cesium sodium scandium chloride double perovskite (under biaxial strain of +2% in the (001) plane, other dimensions fixed) was studied in DFT (r2SCAN), where its calculated minimum direct energy gap equals 4.368 eV.

Within GLLB-SC, O3-sodium cobalt oxide (under uniaxial strain of +0.5% in the [1-100] direction) is found to have a calculated minimum direct energy gap of 2.572 eV.

C10H10Cl2HgN6O2 (P-1) was studied in HSE06+D3, where its calculated minimum direct energy gap equals 3.943 eV.

Within GW (G0W0 from PBE), Mo1 S1 Se3 W1 (Pm) (under uniaxial strain of +1.6% in the [010] direction) is found to have a calculated minimum direct energy gap of 1.620 eV.

Within hybrid DFT (HSE06), Al7 As3 P2 Sb2 (Cm) is found to have a calculated minimum direct energy gap of 1.307 eV.

sodium silver arsenide (Na3Ag3As2) (R-3m) (keeping the Na3Ag3Sb2 lattice) was studied in GW (G0W0 from r2SCAN), where its calculated minimum direct energy gap equals 1.079 eV and its median energy of optical excitations equals 2.849 eV.

C2H5N3O3 (Cc) (P = 2 GPa) was studied in DFT (LDA), where its calculated minimum direct energy gap equals 3.132 eV.

C7H5F2NO (P21) (P = 4 GPa) was studied in r2SCAN+D3(BJ)-ATM, where its calculated minimum direct energy gap equals 3.855 eV.

ordered In0.25Al0.75P (Amm2) was studied in RS-DDH, where its calculated minimum direct energy gap equals 2.154 eV.

Within GW (G0W0 from HSE06), CuAu-ordered CuGaS2 (P-4m2) is found to have a calculated minimum direct energy gap of 1.746 eV. Experiment gives CuGaS2 (chalcopyrite, I-42d) a band gap of 2.44 eV.

fluorine (Fmmm) (P = 4 GPa) was studied in PBE0, where its calculated minimum direct energy gap equals 6.207 eV.

Kr (P63/mmc) was studied in rev-vdW-DF2, where its calculated minimum direct energy gap equals 7.020 eV. Experimentally, Kr (solid, Fm-3m) has a band gap of 11.7 eV (from Wannier series limit, n=2 and 3 lines, optical exciton series).

stannite-type Cu2HgGeS4 (+1% (100) biaxial strain) was studied in DFT (LDA) (remark: doubtful: the gap is so narrow that the bands may be crossed or inverted), where its calculated minimum direct energy gap equals 0.046 eV. Experiment gives unstrained Cu2HgGeS4 (high-temperature orthorhombic, Pmn21) a band gap of 1.6 eV.

Within r2SCAN0, potassium tantalum nitride (KTaN2) (Fd-3m) is found to have a calculated minimum direct energy gap of 3.306 eV and a median energy of optical excitations of 6.997 eV. In experiments on KTaN2 (Pbca), the band gap is 2.5 eV (powder, diffuse reflectance).

Within DFT (r2SCAN), strontium cobalt hydride (Sr2CoH5) (I4mm) (keeping the Sr2IrH5 lattice) is found to have a calculated minimum direct energy gap of 0.398 eV.

Within GW (G0W0 from HSE06), kyanite (Al2SiO5) (P-1) (-1.5% uniaxial strain along [010]) is found to have a calculated minimum direct energy gap of 9.408 eV. In experiments on unstrained Al2SiO5 (kyanite, P-1), the band gap is 9.4 eV (300 K, normal-incidence specular reflectance).

lead cadmium sulfide (PbCd2S3) (P3m1) was studied in PBEsol0, where its calculated minimum direct energy gap equals 2.938 eV.

Within hybrid DFT (HSE06), barium bismuth copper sulfide (BaBiCuS3) (Cmcm) (keeping the BaYCuS3 lattice) is found to have a calculated minimum direct energy gap of 2.578 eV.

Pb3In4O9 (R32) (on the lattice of Ba3In4O9) was studied in hybrid DFT (HSE06), where its calculated minimum direct energy gap equals 3.135 eV.

S2As2O9 (P21/c) was studied in rVV10, where its calculated minimum direct energy gap equals 4.039 eV.

lead yttrium niobium oxide (Pb2YNbO6) (C2/m) (+2.4% (001) biaxial strain) was studied in GLLB-SC, where its calculated minimum direct energy gap equals 4.214 eV.

Within DFT-PBEsol, C1 Cd1 F1 O3 Rb1 (P-6m2) is found to have a calculated minimum direct energy gap of 1.667 eV. Experimentally, it has an optical gap of 5.05 eV (powder, diffuse reflectance).

tetragonal lanthanum vanadate (under uniaxial strain of -1% in the [100] direction) was studied in hybrid DFT (HSE06), where its calculated minimum direct energy gap equals 4.573 eV.

Within hybrid DFT (HSE06), As1 Ga4 P2 Sb1 (P3m1) (+1.5% (0001) biaxial strain) is found to have a calculated minimum direct energy gap of 0.210 eV.